Simulation summary

When vacancy-ordered double perovskite Rb<sub>2</sub>MoCl<sub>6</sub> is calculated with GGA-PBEsol, the mean density of states in a window of roughly ±0.2 eV centred on E<sub>F</sub> is 0.604 states/eV per atom, the spin polarization P close to the Fermi level is 100 % and the largest local spin magnetic moment μ<sub>spin</sub> is 1.559 μ_B.
When Sr<sub>2</sub>BiNbO<sub>6</sub> [P4/mmm] (at the lattice parameters of Ba<sub>2</sub>BiNbO<sub>6</sub>) is calculated with GGA-PBE, the mean density of states in a window of roughly ±0.2 eV centred on E<sub>F</sub> is 0.117 states/eV per atom.
We ran GGA-PBEsol on PdNiSi<sub>2</sub> [Pmc2<sub>1</sub>] and found that its mean density of states in a window of roughly ±0.2 eV centred on E<sub>F</sub> is 0.259 states/eV per atom.
We ran GGA-PBEsol on SiPt [I-4m2] and found that its mean density of states in a window of roughly ±0.2 eV centred on E<sub>F</sub> is 0.458 states/eV per atom.
When ScVAs<sub>2</sub> [R-3m] is calculated with GGA-PBE, the mean density of states in a window of roughly ±0.2 eV centred on E<sub>F</sub> is 0.952 states/eV per atom, the average Fermi velocity is 2.044 10⁵ m/s, the spin polarization P close to the Fermi level is 75.21 % and the largest local spin magnetic moment μ<sub>spin</sub> is 1.544 μ_B.
We ran GGA-PBEsol on PdPtTe<sub>2</sub> [P-3m1] (at 1 gigapascals) and found that its mean density of states in a window of roughly ±0.2 eV centred on E<sub>F</sub> is 0.524 states/eV per atom.
We ran WC on VTiSi<sub>2</sub> [Cmmm] and found that its mean density of states in a window of roughly ±0.2 eV centred on E<sub>F</sub> is 0.652 states/eV per atom.
When WMoCo<sub>3</sub>Ru<sub>3</sub> [P-6m2] is calculated with GGA-PBE, the mean density of states in a window of roughly ±0.2 eV centred on E<sub>F</sub> is 0.818 states/eV per atom.
When Pt<sub>3</sub>Zn<sub>3</sub>Sn<sub>2</sub> [Pmm2] (under uniaxial strain of +1% in the [100] direction) is calculated with GGA-PBEsol, the mean density of states in a window of roughly ±0.2 eV centred on E<sub>F</sub> is 0.289 states/eV per atom, the E<sub>strained</sub> − E<sub>unstrained</sub> is 0.192 meV atom⁻¹ and the axial stress under uniaxial loading (tensile positive) is 0.491 GPa.
We ran GGA-PBEsol on Ca2RuTaO6 [P4/mmm] (on the lattice of Sr2RuTaO6) and found that its mean density of states in a window of roughly ±0.2 eV centred on E<sub>F</sub> is 0.282 states/eV per atom, its spin polarization P close to the Fermi level is -36.23 % and its largest local spin magnetic moment μ<sub>spin</sub> is 0.750 μ_B.
When CaZn<sub>2</sub>Sb<sub>2</sub> [P-3m1] (at 2 gigapascals) is calculated with GGA-PBE (remark: doubtful), the mean density of states in a window of roughly ±0.2 eV centred on E<sub>F</sub> is 0.043 states/eV per atom.
Experiment gives YAg (Pm-3m) a C11 of 102.4 GPa (300 K, experiment quoted from Morris et al. 2004) and a C12 of 54 GPa (300 K, experiment quoted from Morris et al. 2004). When CsCl-type YAg is calculated with GGA-PBEsol, the mean density of states in a window of roughly ±0.2 eV centred on E<sub>F</sub> is 0.650 states/eV per atom, the average Fermi velocity is 5.443 10⁵ m/s, the arithmetic mean of the Voigt and Reuss shear moduli is 32.57 GPa, the E<sub>Hill</sub> is 85.35 GPa, the C11 is 108.9 GPa and the C12 is 58.08 GPa.